Computed values

Pt$_{2}$Rb$_{3}$KH$_{4}$ (P$\bar{4}$m2) (-1.6% [100] uniaxial strain) was studied in r2SCAN+D3(BJ), where its ε$_{∞}$ (isotropic average) equals 3.228 and its direction-averaged n(0) equals 1.797.

Within HSE, WN$_{2}$ (Fd$\bar{3}$m) (remark: without LO-TO splitting) is found to have a maximum zone-center phonon frequency (no LO-TO splitting) of 1280 1/cm.

ScHAt2 (P63/mmc) was studied in PET-MAD-S 1.6+D3(BJ) (machine-learned potential), where its bulk modulus K equals 32 GPa.

Be$_{3}$HgSe$_{4}$ (P$\bar{4}$3m) was studied in HSE, where its calculated band gap E$_{g}$ equals 2.6 eV.

SnIn$_{2}$Te$_{2}$S$_{3}$ (P1) was studied in GGA-PBEsol, where its average distance d$_{avg}$ from Te to the 2 nearest atoms equals 2.768 angstrom.

Within GGA-PBEsol, In$_{2}$CuAgS$_{2}$Te$_{2}$ (C2) is found to have a lowest zone-centre optic mode frequency (negative when imaginary) of 37.32 1/cm.

GaIn$_{3}$Mg$_{2}$O$_{8}$ (R$\bar{3}$m) (ε$_{biax}$ = -3.6% in the (11$\bar{2}$0) plane, all other strains zero) was studied in HSEsol+SOC, where its calculated E$_{g}$^dir equals 3.949 eV.

Within r²SCAN, GeC$_{7}$ (P$\bar{4}$3m) is found to have a crystal density of 4.556 g/cm³, a mean NN distance of 1.649 angstrom, a lattice parameter a of 3.851 angstrom, an average distance d$_{avg}$ from Ge to the 4 nearest atoms of 1.806 angstrom and an average distance d$_{avg}$ from C to the 4 nearest atoms of 1.652 angstrom.

Within PET-OMat-S (machine-learned potential), SnMnMg (P4/nmm) is found to have a Debye temperature from elastic wave velocities of 224.1 K.

NaRbH$_{2}$I$_{4}$ (I222) was studied in r²SCAN, where its calculated band gap E$_{g}$ equals 4.3 eV.

Within GGA-PBEsol, CuIr$_{2}$La$_{2}$ (Immm) is found to have a formation energy of -0.5 eV/atom.

As measured, HfNBr (Pmmn) has a volume of 21.12 Å³/atom (diffraction). β-HfNBr was studied in MACE-MPA-0+D3(BJ) (machine-learned potential), where its V/N equals 19 A^3/atom.

Within MACE-MPA-0 (machine-learned potential), IrMnTiHf (P4mm) is found to have a second-order elastic constant C$_{44}$ of 75.88 GPa, a ν (Hill average) of 0.303, a polycrystalline longitudinal sound velocity of 4.608 km/s, a polycrystalline transverse sound velocity of 2.449 km/s and a Debye temperature from elastic wave velocities of 329.0 K.

Within r²SCAN, Al$_{2}$CuNiPt$_{2}$Ti$_{2}$ (P$\bar{4}$m2) is found to have a lowest zone-centre optic mode frequency (negative when imaginary) of 22.07 1/cm.

Measurements on Cu3N (Pm-3m) find a smallest direct gap of 1.77 eV (direct Tauc gap, N-rich film sputtered in N2+Ar at 3.5 Pa, surface oxidised, transmission). anti-ReO3 Cu$_{3}$N (+1.6% isotropic strain within the (110) plane) was studied in HISS, where its calculated E$_{g}$^dir equals 2.008 eV, its E$_{strained}$ − E$_{unstrained}$ equals 3.728 meV/atom and its mean in-plane stress σ$_{∥}$ (positive = tensile) equals 2.663 GPa.

Within r²SCAN, ScCaSb (I4/mmm) is found to have a density of states N(E) averaged over approximately E$_{F}$ ± 0.2 eV of 1.029 states/eV per atom, a Voigt–Reuss–Hill shear modulus of 31.79 GPa, a Young's modulus (Voigt–Reuss–Hill average) of 79.32 GPa, a second-order elastic constant C$_{11}$ of 91.83 GPa, a second-order elastic constant C$_{12}$ of 31.42 GPa and a second-order elastic constant C$_{13}$ of 29.06 GPa.

Experimentally, Cu3BaO4 (Cmmm) has a = 5.5, b = 10.98, c = 3.92 Å (diffraction, on the paper's own axes). Within r²SCAN, Cu$_{3}$BaO$_{4}$ (Cmmm) (+1% isotropic strain within the (010) plane) is found to have a lattice parameter a of 5.564 angstrom, a b-axis lattice constant of 10.92 angstrom, a cell length c of 3.993 angstrom, a crystal density of 5.366 g/cm³, a mean NN distance of 2.035 angstrom and a shortest bond length from Ba to its first coordination sphere of 2.828 angstrom.

Al$_{2}$CuAgO$_{4}$ (P$\bar{6}$m2) (+0.5% isotropic strain within the (0001) plane) was studied in r2SCAN0, where its calculated band gap E$_{g}$ equals 3.4 eV.

Ti6NbAlC4 (P-6m2) was studied in GGA-PBEsol, where its second-order elastic constant C$_{33}$ equals 308.2 GPa, its second-order elastic constant C$_{44}$ equals 44.23 GPa, its ν (Hill average) equals 0.306, its polycrystalline longitudinal sound velocity equals 7.428 km/s, its polycrystalline transverse sound velocity equals 3.927 km/s and its Debye temperature from elastic wave velocities equals 562.5 K.

Within LDA, ScCsSe$_{2}$ (P$\bar{3}$m1) (remark: doubtful) is found to have a m$_{e}$* of 0.55 m_e.

Al$_{7}$Cu$_{2}$ (P$\bar{3}$1m) (with the lattice vectors of Ag$_{2}$Al$_{7}$) was studied in MS-B86bl (remark: doubtful), where its density of states N(E) averaged over approximately E$_{F}$ ± 0.2 eV equals 0.359 states/eV per atom.

Within GGA-PBEsol, Ba2SeTe (R-3m) is found to have a static relative permittivity of 13.

Al (I4/mmm) was studied in LDA, where its density of states N(E) averaged over approximately E$_{F}$ ± 0.2 eV equals 0.426 states/eV per atom.

AlCo$_{4}$Nb (F$\bar{4}$3m) was studied in MACE-MPA-0 (machine-learned potential), where its formation energy equals -0.2 eV/atom.

AlInGa2N2As2 (Pm) (+4.5% biaxial strain in the (001) plane, other dimensions held) was studied in PBEsol+D3(BJ), where its density of states N(E) averaged over approximately E$_{F}$ ± 0.2 eV equals 0.029 states/eV per atom.

MgLaAg2Zn2 (P-3m1) was studied in r²SCAN, where its density of states N(E) averaged over approximately E$_{F}$ ± 0.2 eV equals 0.643 states/eV per atom.

Within vdW-DF-C09, TaPTe (C2/m) is found to have a calculated band gap E$_{g}$ of 0.0 eV.

Within PET-OMAD-S (machine-learned potential), Al$_{2}$AgCuSe$_{2}$Te$_{2}$ (P1) is found to have a Voigt–Reuss–Hill shear modulus of 20.58 GPa, a Young's modulus (Voigt–Reuss–Hill average) of 55.10 GPa, a Γ-point frequency of the computational cell's topmost phonon branch of 342.4 1/cm, a ΔH$_{mix}$ relative to CuAlSeTe (Cc) and AgAlSeTe (Cc) of 6.395 meV/atom, a ν (Hill average) of 0.339 and a polycrystalline longitudinal sound velocity of 4.019 km/s.

RhTeS$_{2}$ (C2/m) was studied in HISS, where its V/N equals 21 A^3/atom.

Measurements on Mg2SiO4 (forsterite, Pnma) find a refractive index of 1.66 (at 589 nm) and a size of the birefringence of 0.035 (at 589 nm). ringwoodite (Mg$_{2}$SiO$_{4}$) was studied in GGA-PBEsol, where its lowest zone-centre optic mode frequency (negative when imaginary) equals 198.9 1/cm, its ε$_{∞}$ (isotropic average) equals 3.112, its direction-averaged n(0) equals 1.764 and its birefringence Δn (n$_{e}$ − n$_{o}$) equals 0.000.

AlRhCo$_{2}$ (P4/mmm) was studied in PET-OMat-S (machine-learned potential), where its lowest zone-centre optic mode frequency (negative when imaginary) equals 112.9 1/cm.

Within r²SCAN, V$_{3}$TaHf$_{2}$C$_{4}$ (C2) is found to have a formation energy of -0.8 eV/atom.